Calculations on the Cd2 Mg1 O3(100) surface (Cmc2$_{1}$) (15.8 Å thick layer) with r²SCAN+D3(BJ) yield a computed smallest direct gap of 1.413 eV.
With HSE06+D3, we obtain for a sheet of Hf2S3Se (Pm) (3 layers) a computed smallest direct gap of 1.672 eV.
Calculations on tetragonal hafnium(IV) oxide with PBE0@PBE yield a computed smallest direct gap of 7.376 eV. When HfO2 (monoclinic, P21/c) is measured, the smallest direct gap is 5.61 eV (powder, 300 K, diffuse reflectance).
Calculations on the strontium dioxide(100) surface (Immm) (14.7 Å thick layer) with HLE17 yield a computed smallest direct gap of 2.876 eV.